{"compound": "HfNb2V3N6", "space_group": "P3m1", "system": "neutral Hf vacancy, 48-atom cell", "method": "r2SCAN", "mean outward NN displacement Δr around the defect [Å]": 0.020, "largest atomic shift in the host crystal [Å]": 0.069}
{"compound": "ilmenite CdSnO3", "space_group": "R-3", "method": "SevenNet-0 (machine-learned potential)", "G_VRH [GPa]": 39.39, "Hill-averaged Young's modulus [GPa]": 107.5, "stiffness matrix element C11 [GPa]": 229.4, "stiffness matrix element C12 [GPa]": 126.6, "stiffness matrix element C13 [GPa]": 88.92, "stiffness matrix element C33 [GPa]": 161.5}
{"compound": "Ir4InSe8", "space_group": "I-4m2, #119", "method": "OFR2", "DOS within ~0.4 eV of EF [states/eV per atom]": 0.517}
{"compound": "Ba2TiSe4 (100) surface", "space_group": "I4/mmm, #139", "system": "4.9 Å slab", "method": "r2SCAN+SOC", "ionization potential (IP) [eV]": 4.62}
{"compound": "Ga2Al3N5", "space_group": "I-4m2, #119", "system": "neutral N on the Ga site, 50 atoms/cell", "method": "LC-ωPBE", "theoretical widest band gap in the vicinity of the Fermi level [eV]": 6.142, "theoretical electronic gap between occupied and empty levels [eV]": 6.142, "measured": "Al0.6Ga0.4N (alloy, wurtzite, P63mc): band gap = 4.72 eV (film, 295 K, optical transmission)"}
{"compound": "TaRhCoZn", "space_group": "I-4m2, #119", "system": "neutral Zn on the Rh site, pure-element reservoirs, 32-atom supercell", "method": "SOGGA", "remark": "doubtful: it includes the strain energy of another functional's geometry", "ΔEf [eV]": 1.75}
{"compound": "AuAg15In4", "space_group": "P4/mmm", "system": "Ga substituting for In (site 2 of 2), 1 in 8", "method": "r2SCAN+D3(BJ)-ATM+SOC", "remark": "doubtful: it includes the strain energy of another functional's geometry", "substitution energy E_sub [eV]": 0.33}
{"compound": "Ti4Co", "space_group": "I4/m", "system": "(100) surface, 10.5 Å film", "method": "HSE06", "theoretical band gap Eg [eV]": 0.00}